DFT results

Within PBEsol, TaAs (tantalum monoarsenide) [I41md, #109] is found to have a cell parameter a of 3.433 Å, a c-axis length of 11.61 Å, a calculated density of 12.42 g/cm^3, an average distance from each atom to its closest neighbor of 2.597 Å and a minimum pair distance r_min around Ta sites of 2.597 Å. Experiment gives it a = 3.437, c = 11.656 Å (body-centred tetragonal, earlier structural studies).
Within PW91, a sheet of HfSe2 is found to have an effective mass of electrons of 0.34 m_0.
Within PBEsol, rock salt hafnium mononitride [Fm-3m, #225] is found to have a calculated density of 14.06 g/cm^3, an average distance from each atom to its closest neighbor of 2.248 Å, a cell parameter a of 4.497 Å and a mean Hf-site bond distance (CN = 6) of 2.248 Å. Measurements on it find a density of 13840 kg/m³, or 13.84 g/cm³ and a = 4.518 Å (fcc).
TiZnMnO4 [Imma, #74] was studied in PBE, where its cell parameter a equals 6.001 Å, its unit-cell edge length b equals 6.018 Å, its c-axis length equals 8.819 Å, its calculated density equals 4.842 g/cm^3, its average distance from each atom to its closest neighbor equals 2.012 Å and its minimum first-shell coordination distance d_min of O equals 1.989 Å.